At the HSE06 level, the cadmium mercury zinc telluride Cd3HgZn2Te6 (P3m1) shows a lattice constant a of 4.539 angstrom, a c-axis length of 22.33 angstrom, a density ρ of 5.977 g/cm^3 and an average distance from each atom to its closest neighbor of 2.751 angstrom.
At the r2SCAN+SOC level, ordered Hf2In0.5Ga0.5 (C2/m) shows an average DOS within approximately ±0.2 eV of the Fermi level of 0.536 states/eV per atom.
At the HISS level, intermetallic LaCoRh (Imma) (remark: not the ground state) shows a calculated band gap of 0.0 eV.
According to AM05, Cu2Fe2Te3S (C2) (remark: not the ground state) has a magnetic moment of 0.6 μB/atom.
At the HSE06 level, IrSiS (P2_1/c) shows a calculated band gap of 1.8 eV.
At the vdW-DF3-opt2 level, Ag2GaBTe2Se2 (C2) (remark: doubtful: it includes the strain energy of another functional's geometry) shows a formation energy referenced to the I-4 phases of Ag2GaBSe4 and Ag2GaBTe4 of 10.84 meV/atom.
According to PET-OMat-S (machine-learned potential), hexagonal close-packed Ir (+2.4% biaxial strain in the (11-20) plane) (remark: without LO-TO splitting) has a highest optical phonon frequency at Γ of 166 cm⁻¹.
At the HSE06 level, LaSeO3F (P2_1/m) shows a lattice constant a of 4.695 angstrom, a unit-cell edge length b of 7.396 angstrom, a c-axis length of 6.828 angstrom, a density ρ of 4.017 g/cm^3, an average distance from each atom to its closest neighbor of 1.903 angstrom and a conventional-cell β of 96.55 deg.
According to r²SCAN, Ag2GeS3 (Cmc2_1) has a density ρ of 4.759 g/cm^3, an average distance from each atom to its closest neighbor of 2.311 angstrom, a lattice constant a of 11.82 angstrom, a unit-cell edge length b of 7.038 angstrom, a c-axis length of 6.449 angstrom and an avg. NN distance at the Ag site (4 neighbors) of 2.557 angstrom. In the lab, it shows a density of 4.82 g/cm³ (orthorhombic, experimental) and a = 11.788, b = 7.075, c = 6.343 Å (300 K, synchrotron powder XRD, on the paper's own axes).
At the rev-vdW-DF2+SOC level, full-Heusler Co2MnGe (+1.6% uniaxial strain along [111], other dimensions held) shows an average DOS within approximately ±0.2 eV of the Fermi level of 0.316 states/eV per atom, a highest spin magnetic moment among all atomic sites of 3.017 μ_B and a magnitude of the largest atomic orbital magnetic moment of 0.029 μ_B. As measured, unstrained Co2MnGe (L21, Fm-3m) has an ordered moment of 3.6 μB (for Mn).
According to r²SCAN, Al4GaInP2Sb4 (Cm) has a ΔH_f of -0.3 eV per atom.
At the SevenNet-0 (machine-learned potential) level, the titanium niobium carbide TiNb2C2 (Immm) shows a ΔH_f of -0.6 eV per atom.
According to PET-MAD-S 1.6 (machine-learned potential), intermetallic SrMgAl4 (P6/mmm) has an elastic constant C44 of 26.32 GPa, a Poisson's ratio ν_H in the Hill approximation of 0.247, a longitudinal acoustic velocity (polycrystalline average) of 5.518 km s⁻¹, an aggregate shear-wave velocity V_S of 3.198 km s⁻¹ and an elastic Debye temperature θ_D of 375.1 K.
According to PBEsol, MgBeSi2As4 (I-4) has a ΔH_f of -0.2 eV per atom.
At the LDA level, In2H2O2SeS (Pm) (remark: doubtful) shows a directional harmonic mean hole mass ⟨1/m_h*⟩⁻¹ of 0.424 m_e.
According to r2SCAN+rVV10, the sodium tin gallium fluoride NaSnGaF6 (P3) has a bulk modulus of 33 GPa.
According to r²SCAN, β-HgCu2I4 has a frequency of the lowest Γ-point optical mode (negative values denote imaginary frequencies) of 36.75 cm⁻¹.
According to r2SCAN+D3(BJ), CN6O (Pnma) (remark: without LO-TO splitting) has a highest optical phonon frequency at Γ of 2282 cm⁻¹.
At the PBEsol level, intermetallic TiIr2Zn (P4/mmm) shows a calculated band gap of 0.0 eV.
According to r²SCAN, Y2Sc3In2N7 (R3m) has a m_e* of 0.50 m_e.
According to HSEsol, MAX-phase GaTa2C has a mean atomic volume of 14 Å³ per atom.
According to BEEF-vdW, the lead tin selenide Pb2SnSe3 (Immm) has a mean atomic volume of 30 Å³ per atom.
At the r²SCAN level, the lithium gold hydride LiAuH2 (R-3m) (+1.5% uniaxial strain along [0001]) shows a lattice constant a of 3.194 angstrom, a c-axis length of 14.52 angstrom, a density ρ of 8.001 g/cm^3, an average distance from each atom to its closest neighbor of 1.735 angstrom, a smallest first-neighbour distance of hydrogen of 1.648 angstrom and a longest H–neighbour distance in the first coordination sphere of 1.648 angstrom.
According to optB86b-vdW, the scandium telluride ScTe (P6_3/mmc) has a mean atomic volume of 25 Å³ per atom. Measurements on ScTe (P63/mmc) find a volume of 24.71 Å³/atom (293 K, diffraction).
At the EAM (force field) level, intermetallic Pd3Cu (I4/mmm) shows a mean atomic volume of 14 Å³ per atom.
At the optB88-vdW+SOC level, the tin titanium selenide SnTi2Se6 (R-3) shows a calculated band gap of 0.0 eV.
According to HSE06, H2Sn2SOI2 (Cm) has a calculated smallest valence-to-conduction band gap at the same k-point of 2.587 eV.
At the PET-MAD-S 1.6 (machine-learned potential) level, In2PSb (I-42d) shows a bulk modulus of 53 GPa.
At the r2SCAN+SOC level, intermetallic Ti2Sn (P6_3/mmc) shows a mean atomic volume of 18 Å³ per atom. In the lab, it shows a volume of 17.81 Å³/atom (diffraction).
According to HSE06, intermetallic HfPdCuIn (F-43m) has an elastic constant C44 of 81.24 GPa and a Poisson's ratio ν_H in the Hill approximation of 0.351.
At the PBEsol level, the thallium mercury rhodium iodide TlHgRhI6 (P312) shows a bulk modulus of 18 GPa.
According to optB86b-vdW, the beryllium zinc oxide BeZn2O3 (Imm2) has a ΔH_f of -2.0 eV per atom.